Computed values

t-ZrO2, (100)-oriented surface, 5.4 Å thick film
functional: HSE06@PBE
valence band maximum below the vacuum level: 5.88 eV

BN [Fmm2], neutral hydrogen interstitial defect, N-rich environment, 24 atoms per supercell
functional: SevenNet-l3i5 (machine-learned potential)
remark: doubtful: it includes the strain energy of another functional's geometry
energy of formation: 1.18 eV

alpha-PtO2 [P-3m1]
functional: r2SCAN+D3(BJ)
hole effective mass (harmonic mean over directions): 2.328 m_e

Mg2SnO4 [Pbam], (010)-oriented surface, 14.7 Å thick film
functional: LAK
remark: doubtful: it includes the strain energy of another functional's geometry
specific surface energy: 1.18 J/m^2

Hf3ZrSe8 [P2/m], antimony replacing selenium (site 3 of 4), substituted fraction x = 1/16
functional: SCAN
remark: doubtful
net spin magnetisation per cell: 0.481 μB
largest local spin magnetic moment μ_spin: 0.102 μB

TiSn3S7Se [Cm], two-dimensional structure, 2 monolayers
functional: r2SCAN+rVV10
remark: doubtful
valence band maximum below the vacuum level: 6.80 eV

AuBr [P42/ncm], Zn substituting for Au, under -1.6% of biaxial strain in the (001) plane, 1 in 16
functional: MS2
net spin magnetisation per cell: 0.998 μB
largest local spin magnetic moment μ_spin: 0.204 μB

Ni2Ge3 [P-3m1]
functional: optB88-vdW
DOS within ~0.2 eV of EF: 0.537 states/eV per atom

Lu2AlGaB8 [Amm2], (010)-oriented surface, 13.8 Å thick film
functional: PET-OMAD-S (machine-learned potential)
specific surface energy: 2.46 J/m^2

zinc-blende GaN [F-43m], neutral H interstitial, 32-atom cell, Ga-rich
functional: SevenNet-0 (machine-learned potential)
energy of formation: 1.79 eV

Ga3AlN4 [P-43m], Pb substituting for Al, 1 in 4
functional: DFT-LDA
calculated widest band gap in the vicinity of the Fermi level: 1.379 eV
calculated highest occupied to lowest unoccupied eigenvalue gap: 0.000 eV
observed: Ga3AlN4 (alloy, P63mc): band gap = 3.95 eV (film, 106 nm, 300 K, spectroscopic ellipsometry)

keatite (SiO2) [P43212]
functional: Vashishta (force field)
atomic volume: 13.6 Å3/atom
observed: volume = 13.22 Å³/atom (293 K, diffraction)

Ba2ZrTiO6 [P4/mmm]
functional: PET-MAD-S 1.6+D3(BJ) (machine-learned potential)
atomic volume: 13.6 Å3/atom

Cd2AuAg [Fm-3m], zinc replacing gold, 25% Zn doping
functional: DFT-LDA
DOS within ~0.4 eV of EF: 0.243 states/eV per atom

LiAgTa2O6 [R3], neutral Ta vacancy (site 1 of 2), 40-atom cell
functional: GGA-PBEsol
average displacement of first-nearest-neighbor atoms away from the defect site: 0.156 Å
maximum host-atom displacement Δr_max: 0.923 Å

ZrTiN2 [P4/mmm], (110)-oriented surface, 6.6 Å thick film
functional: GGA-PBEsol
average distance from each atom to its closest neighbor: 2.132 Å
separation of the film's two opposite outermost atomic planes: 4.592 Å
minimum distance between any two atoms: 1.996 Å

HfWO4 [Cmmm], (010)-oriented surface, 3.5 Å thick film
functional: GGA-PBE
specific surface energy: 1.08 J/m^2

rock salt YbO
functional: MACE-MPA-0 (machine-learned potential)
atomic volume: 12.9 Å3/atom
observed: volume = 14.35 Å³/atom (diffraction)

Sr2ZrSnO6 [Fm-3m]
functional: DFT-LDA
vL (polycrystal): 7.135 km s⁻¹
polycrystalline transverse sound velocity: 4.015 km s⁻¹
θD from the mean sound velocity: 559.7 K

LuNi2B2C [I4/mmm]
functional: GGA-PBE
atomic volume: 10.6 Å3/atom

InGa5Te5Se [Cm], two-dimensional structure, 1 layer thick
functional: PBE+D3(BJ)
average distance from each atom to its closest neighbor: 2.579 Å
thickness d from the bottommost to the topmost atom: 5.494 Å
a-axis length: 4.078 Å
b lattice parameter: 23.45 Å

SrZrO2 [R3m]
functional: r2SCAN+rVV10
calculated direct band gap: 0.830 eV

SrZn2Sb2 [P-3m1], (11-20)-oriented surface, 9.1 Å thick film
functional: GGA-PBE
valence band maximum below the vacuum level: 3.81 eV

B3AlN4 [P3m1]
functional: DFT-LDA
remark: doubtful: it includes the strain energy of another functional's geometry
E_f: -1.56 eV atom⁻¹

zinc blende AlP, (110)-oriented surface, 9.7 Å thick film
functional: MS2
remark: doubtful: it includes the strain energy of another functional's geometry
specific surface energy: 1.07 J/m^2

Sr4As2O [I4/mmm], lanthanum replacing strontium (10-fold site), substituted fraction x = 1/20
functional: GGA-PBEsol
remark: doubtful
energy of substitution: 0.48 eV

Ni3Al4 [C2/m], palladium replacing nickel (next to 10 Al and 2 Ni), 8.33% Pd doping
functional: GGA-PBE
DOS within ~0.4 eV of EF: 0.262 states/eV per atom

RuAl [R-3m], neutral ruthenium on the aluminum site, +1% biaxial strain in the (111) plane, 32-atom supercell
functional: GGA-PBEsol
DOS within ~0.4 eV of EF: 0.827 states/eV per atom

Li5Sn2 [R-3m], neutral vacancy on the lithium sublattice (next to 4 Li and 4 Sn), Sn-rich environment, 28 atoms per supercell
functional: MACE-MPA-0 (machine-learned potential)
energy of formation: 0.29 eV

Sn2Ge2S5Se3, two-dimensional structure
functional: HSE
remark: doubtful: it includes the strain energy of another functional's geometry
mixing energy relative to isostructural Sn4S5Se3 and Ge4S5Se3 sheets: 18.54 meV atom⁻¹

TaNO [C2/m]
functional: r²SCAN
remark: doubtful: it includes the strain energy of another functional's geometry
E_f: -2.16 eV atom⁻¹

Hf2TiC3 [P-3m1], neutral oxygen interstitial defect, 24-atom supercell, elemental reference states
functional: SevenNet-0 (machine-learned potential)
energy of formation: 0.00 eV